First-principles data

## hexagonal CO<sub>2</sub> (carbon dioxide) in P6<sub>2</sub>22
SevenNet-l3i5 (machine-learned potential) results
mean atomic volume: 8.4 Å3/atom
observed: CO2 (Pa-3): volume 14.82 Å³/atom (150 K, diffraction)

## EuFe2PAs in I4mm, -1.6% uniaxial strain along [100]
SevenNet-0 (machine-learned potential) results
mean atomic volume: 16.2 Å3/atom

## ReO3-type tungstic oxide
r2SCAN meta-GGA results
mean atomic volume: 13.7 Å3/atom
observed: WO3 (P21/c): volume 13.22 Å³/atom (diffraction)

## cubic Mg<sub>3</sub>P<sub>2</sub> (trimagnesium diphosphide) in Pn-3m, (111) plane strained biaxially by +0.75%
DFT (PBE) results
mean atomic volume: 22.1 Å3/atom
observed: unstrained Mg3P2 (Pn-3m): volume 20.75 Å³/atom (diffraction)

## monoclinic BKTe<sub>2</sub> in Cm, at 5 GPa
DFT (PBEsol) results
mean atomic volume: 25.1 Å3/atom

## AlN in P-6m2
DFT-LDA results
mean atomic volume: 11.1 Å3/atom
observed: AlN (P63mc): volume 10.43 Å³/atom (diffraction)

## tetragonal ZrGeO<sub>4</sub> (zirconium orthogermanate) in I4<sub>1</sub>/a, uniaxially strained by +1.5% along [001]
DFT (PBEsol) results
mean atomic volume: 10.5 Å3/atom
observed: unstrained ZrGeO4 (I41/a): volume 10.41 Å³/atom (diffraction)

## rhombohedral C<sub>2</sub>SbTa in R3m
PBE+D3(BJ) results
mean atomic volume: 18.1 Å3/atom

## orthorhombic AgO<sub>4</sub>Pt<sub>2</sub>Sb in Immm
DFT (PBE) results
mean atomic volume: 14.0 Å3/atom

## HfSTe in P-3m1
rev-vdW-DF2 results
mean atomic volume: 25.9 Å3/atom

## K2Te in Fm-3m, at 1 GPa
r2SCAN meta-GGA results
mean atomic volume: 43.0 Å3/atom
observed: K2Te (Fm-3m) at ambient pressure: volume 45.15 Å³/atom (diffraction)

## monoclinic Li<sub>2</sub>NbO<sub>6</sub>Ta in C2
r2SCAN meta-GGA results
mean atomic volume: 12.0 Å3/atom

## HfCl3 in P63/mcm, at 1 GPa
DFT-LDA results
mean atomic volume: 22.2 Å3/atom

## trigonal MgTe<sub>3</sub>Zn<sub>2</sub> in P3m1, (11-20) plane strained biaxially by +0.8%
r2SCAN meta-GGA results
mean atomic volume: 30.5 Å3/atom

## tetragonal TaAs<sub>2</sub> (tantalum diarsenide) in I4/mmm
DFT (PBEsol) results
mean atomic volume: 16.3 Å3/atom

## Si3CSn2 in P3m1
DFT (PBEsol) results
mean atomic volume: 20.9 Å3/atom